DFT results

1. Na3HgF6 (space group R3, #146): BLYP (remark: without LO-TO splitting) ω_max(Γ) 378 cm⁻¹
2. CrPt2 (space group Immm, #71): PET-OMat-S (machine-learned potential) (remark: not the ground state; without LO-TO splitting) ω_max(Γ) 206 cm⁻¹
3. Ca2AgGa (space group P4/mmm, #123): PET-OMat-S (machine-learned potential) (remark: without LO-TO splitting) ω_max(Γ) 182 cm⁻¹
4. InAlB2P4 (space group Pmm2, #25), at a pressure of 7.5 GPa: PET-OMat-S (machine-learned potential) (remark: without LO-TO splitting) ω_max(Γ) 679 cm⁻¹
5. AgCuTlInS4 (space group I-4, #82), with the lattice vectors of AgCuTlInSe4: DFT-r2SCAN (remark: without LO-TO splitting) ω_max(Γ) 256 cm⁻¹
6. Ba4MgZn3Ge4 (space group I-42m, #121): DFT-r2SCAN (remark: without LO-TO splitting) ω_max(Γ) 262 cm⁻¹
7. marcasite FeS2 (space group Pnnm, #58), at a pressure of 2 GPa: DFT-r2SCAN (remark: without LO-TO splitting) ω_max(Γ) 466 cm⁻¹; vs expt.: FeS2 (Pnnm) at ambient pressure: highest zone-centre phonon 455 cm⁻¹ (Raman scattering)
8. CaZnSi3 (space group I4mm, #107): DFT-HSE06 (remark: without LO-TO splitting) ω_max(Γ) 385 cm⁻¹
9. BaTiWO6 (space group P312, #149): DFT-HSE06 (remark: without LO-TO splitting) ω_max(Γ) 826 cm⁻¹
10. RuCuP (space group F-43m, #216), with the lattice vectors of RuPdP: DFT-PBEsol (remark: without LO-TO splitting) ω_max(Γ) 322 cm⁻¹
11. Pt3Zn5 (space group Cmmm, #65): MACE-MPA-0 (machine-learned potential) (remark: without LO-TO splitting) ω_max(Γ) 199 cm⁻¹
12. Heusler TiCo2Al (space group Fm-3m, #225): DFT-PBEsol (remark: without LO-TO splitting) ω_max(Γ) 352 cm⁻¹
13. Mg4RhAu (space group P4/mmm): SevenNet-l3i5 (machine-learned potential) (remark: doubtful: it relaxed to a cell whose proportions differ from the given one's by over 8%; without LO-TO splitting) ω_max(Γ) 335 cm⁻¹
14. CoMn2Ni (space group P4/mmm, #123), with the lattice vectors of CoPt2Ni: SevenNet-l3i5 (machine-learned potential) (remark: without LO-TO splitting) ω_max(Γ) 210 cm⁻¹
15. WH (space group P63/mmc, #194), -4.5% equibiaxial strain in (0001), other strain components zero: DFT-HSE06 (remark: without LO-TO splitting) ω_max(Γ) 1232 cm⁻¹
16. β-KrF2 (space group P42/mnm): vdW-DF3-opt2 (remark: without LO-TO splitting) ω_max(Γ) 512 cm⁻¹
17. Sn5Ge4Si3 (space group Cm): PET-OMat-S (machine-learned potential) (remark: without LO-TO splitting) ω_max(Γ) 368 cm⁻¹
18. V2TiWS8 (space group Pmm2, #25): rVV10 (remark: without LO-TO splitting) ω_max(Γ) 398 cm⁻¹
19. Au2PdZn (space group P4/mmm, #123): DFT-PBEsol (remark: without LO-TO splitting) ω_max(Γ) 189 cm⁻¹
20. MnBeZn2O4 (space group I-42m, #121), -2.4% axial strain in the [110] direction: DFT-PBEsol (remark: without LO-TO splitting) ω_max(Γ) 672 cm⁻¹
21. CdZn2Te3 (space group P3m1, #156), at a pressure of 1.5 GPa: PBEsol+D3(BJ) (remark: without LO-TO splitting) ω_max(Γ) 207 cm⁻¹
22. stannite-type Cu2HgGeS4, shear strain of +2.25% between the [001] and [110] directions: DFT-r2SCAN (remark: without LO-TO splitting) ω_max(Γ) 373 cm⁻¹
23. Ga4AlAs3N2 (space group C2, #5): HISS (remark: without LO-TO splitting) ω_max(Γ) 603 cm⁻¹
24. Hf2V3Co (space group R-3m, #166), -2% axial strain in the [11-20] direction: DFT-r2SCAN (remark: without LO-TO splitting) ω_max(Γ) 330 cm⁻¹
25. NbPt2 (space group Immm), +0.8% biaxial strain in the (001) plane: DFT-r2SCAN (remark: without LO-TO splitting) ω_max(Γ) 186 cm⁻¹
26. Nb2ZnC (space group P63/mmc, #194): DFT-PBEsol (remark: without LO-TO splitting) ω_max(Γ) 670 cm⁻¹
27. HfTi2PtAu2Al3 (space group Amm2, #38): DFT-PBEsol (remark: without LO-TO splitting) ω_max(Γ) 376 cm⁻¹
28. Sc2YAl2N5 (space group R-3m, #166): DFT-PBEsol (remark: without LO-TO splitting) ω_max(Γ) 703 cm⁻¹
29. BaSrZnTeO6 (space group F-43m, #216): DFT-PBEsol (remark: without LO-TO splitting) ω_max(Γ) 717 cm⁻¹
30. wolframite-type MgMoO4 (space group P2/c, #13), at a pressure of 4 GPa: DFT-r2SCAN (remark: without LO-TO splitting) ω_max(Γ) 919 cm⁻¹
31. NiZn2Al6 (space group P-62m, #189): MACE-MPA-0 (machine-learned potential) (remark: without LO-TO splitting) ω_max(Γ) 291 cm⁻¹
32. Sn2Si7C (space group R3m, #160), (0001) in-plane biaxial strain of +0.75%: DFT-r2SCAN (remark: without LO-TO splitting) ω_max(Γ) 722 cm⁻¹